Computed values

GGA-PBEsol predicts that Na2Te (Fm-3m) (at 4 GPa) has an average volume per atom of 27.5 Å³ per atom. Experimentally, Na2Te (Fm-3m) at ambient pressure has a volume of 32.60 Å³/atom (diffraction). PET-OMAD-S (machine-learned potential) predicts that CdZnSSe (R3m, #160) has an average volume per atom of 23.5 Å³ per atom. HSE06@PBE gives Zn2STe (P-4m2, #115) (+2.4% biaxial strain in the (001) plane) a computed bandgap of 1.87 eV. Measurements on unstrained ZnS0.5Te0.5 (alloy) find a band gap of 2.36 eV. GGA-PBEsol gives GaAlAs2 (P-4m2) a G_VRH of 41.26 GPa, an E_Hill of 103.7 GPa, a Poisson's ratio ν_H in the Hill approximation of 0.256, a Vickers hardness (empirical model) of 6.231 GPa and a longitudinal wave velocity of the polycrystalline aggregate of 5.300 km/s. GFN1-xTB (tight binding) gives zinc-blende InP (F-43m) (-1.5% uniaxial strain along [001]) an average volume per atom of 26.6 Å³ per atom. As measured, unstrained InP (F-43m) has a volume of 25.27 Å³/atom (diffraction). GGA-PBEsol gives hexagonal TiB2 (-2.4% uniaxial strain along [1-100]) a lowest optical phonon frequency at Γ (imaginary shown as negative) of 519.4 cm⁻¹, a λ_e-ph of 0.103 and a conduction-electron mean free path at 300 K of 43.90 nm. LDA gives Al3PAs2 (P3m1) (-2% biaxial strain in the (10-10) plane) a hole effective mass (harmonic mean over directions) of 0.278 m0. PBEsol+SOC predicts that ZrScN2 (Pmmn, #59) (2 + 2 superlattice) has a DOS near E_F (about ±0.4 eV) of 0.219 states/eV per atom. GGA-PBEsol predicts that CuRh (P-3m1, #164) has a lowest optical phonon frequency at Γ (imaginary shown as negative) of 82.48 cm⁻¹, a phonon contribution to the basal-plane electrical resistivity at 300 K of 10.04 uOhm cm, a c-axis resistivity due to electron-phonon scattering at 300 K of 11.00 uOhm cm, a λ_e-ph of 0.296 and a conduction-electron mean free path at 300 K of 7.268 nm. GGA-PBEsol gives Ti3Al (P63/mmc) (at 3 GPa) a G_VRH of 63.63 GPa, an E_Hill of 164.6 GPa, a C11 of 212.2 GPa, a C12 of 102.2 GPa, a C13 of 76.53 GPa and a C33 of 263.1 GPa. Experimentally, Ti3Al (P63/mmc) at ambient pressure has a shear modulus of 59 GPa, a C11 of 176.2 GPa, a C12 of 89 GPa (single crystal, rectangular parallelepiped resonance), a C13 of 62.6 GPa (single crystal, rectangular parallelepiped resonance) and a C33 of 225.1 GPa (single crystal, rectangular parallelepiped resonance). Experimentally, Ti3Al (close-packed hexagonal, P63/mmc) at ambient pressure has a Young's modulus of 144 GPa. GGA-PBEsol gives NaSbSe2 (R-3m, #166) a C33 of 53.32 GPa, a C44 of 23.26 GPa, a Poisson's ratio ν_H in the Hill approximation of 0.255, a longitudinal wave velocity of the polycrystalline aggregate of 3.761 km/s, a v_t (polycrystal) of 2.156 km/s and an elastic-constant Debye temperature T_D of 242.7 K. GFN1-xTB (tight binding) gives NiSi2 (Fm-3m, #225) (at 15 GPa) an average volume per atom of 13.3 Å³ per atom. In the lab, NiSi2 (Fm-3m) at ambient pressure shows a volume of 13.17 Å³/atom (diffraction).